Within PBE, AgAlSiS4 (I-4, no. 82) is found to have a computed direct band gap of 2.94 eV.

Within r²SCAN, Li2PbO2 (P2_1/m, no. 11) is found to have a computed direct band gap of 3.20 eV.

delafossite CuFeO2 (R-3m) was studied in HSE06, where its computed direct band gap equals 2.11 eV.

Within HSE06, PSI3 (R3m, no. 160) is found to have a computed direct band gap of 2.26 eV.

As measured, AgSbO3 (Fd-3m) has a band gap of 2.3 eV (powder, spectroscopic ellipsometry). silver antimonate (P-31c, no. 163) was studied in HSE06, where its computed direct band gap equals 1.75 eV.

Experiment gives CuSO4 (Pnma) a density of 3.89 g/cm³ (chalcocyanite, calculated from the cell, X-ray cell). chalcocyanite (copper(II) sulfate) was studied in r2SCANh, where its computed direct band gap equals 2.94 eV and its ρ_calc equals 3.92 g/cm³.

Measurements on LiNiO2 (R-3m) find a band gap of 0.4 eV (powder). Within r2SCAN+U, LiNiO2 (I41/a) is found to have a computed direct band gap of 1.02 eV.

As measured, SnS (Pnma) has a smallest direct gap of 1.3 eV (orthorhombic, bulk). α-tin monosulfide (Pnma, no. 62) was studied in HSE06, where its computed direct band gap equals 1.32 eV.

K5NaP2 (P-6m2, no. 187) was studied in HSE06, where its computed direct band gap equals 0.93 eV.

BaCoF4 (I-42m) was studied in r²SCAN, where its computed direct band gap equals 2.62 eV.

When InGaP2 (R3m) is measured, the band gap is 1.85 eV (CuPt-ordered, 298 K, ordered alloy, smallest gap observed). Within HSE06, CuPt-ordered InGaP2 (R3m) is found to have a computed direct band gap of 1.49 eV, a ρ_calc of 4.45 g/cm³ and an E_hull (compound itself excluded from the hull) of 40 meV per atom.

Measurements on PoO2 (Fm-3m) find a density of 8.9 g/cm³. polonium dioxide (Fm-3m, no. 225) was studied in r2SCANh, where its computed direct band gap equals 4.19 eV, its computed band gap with SOC equals 1.89 eV, its ρ_calc equals 10.00 g/cm³ and its E_hull (compound itself excluded from the hull) equals 88 meV per atom.

tin(II) chloride phosphate (Ama2, no. 40) was studied in HSE06, where its computed direct band gap equals 3.54 eV.

Within HSE06, spinel HgAl2S4 is found to have a computed direct band gap of 2.37 eV.

Cs2LiVF6 (I4/mmm, no. 139) was studied in HSE06, where its computed direct band gap equals 3.56 eV.

Within HSE06, tetragonal scheelite BVO is found to have a computed direct band gap of 3.33 eV and a computed band gap with SOC of 3.05 eV.

Within HSE06, TlYZrS6 (C2/m) is found to have a computed direct band gap of 2.06 eV.

Within HSE06, Tl2HgO2 (R-3m, no. 166) is found to have a computed direct band gap of 2.00 eV.

Cs2LiBiF6 (Fm-3m, no. 225) was studied in r²SCAN, where its computed direct band gap equals 5.96 eV.

Within r2SCAN+U, NaMn2FeO4 (I-42m, no. 121) is found to have a computed direct band gap of 1.84 eV.

When K2PdO2 (Immm) is measured, the density is 4.436 g/cm³ (X-ray density, X-ray diffraction). Within HSE06, K2PdO2 (Immm, no. 71) is found to have a computed direct band gap of 3.57 eV, a ρ_calc of 4.43 g/cm³ and an E_hull (compound itself excluded from the hull) of -80 meV per atom.

Mg5SiAs2 (I-4m2, no. 119) was studied in HSE06, where its computed direct band gap equals 1.50 eV.

Within HSE06, Cs2Ag2BeP2 (C2/m, no. 12) is found to have a computed direct band gap of 2.74 eV, a ρ_calc of 3.74 g/cm³ and an E_hull (compound itself excluded from the hull) of 39 meV per atom.

alpha-lithium nitridovanadate was studied in r²SCAN, where its computed direct band gap equals 2.62 eV.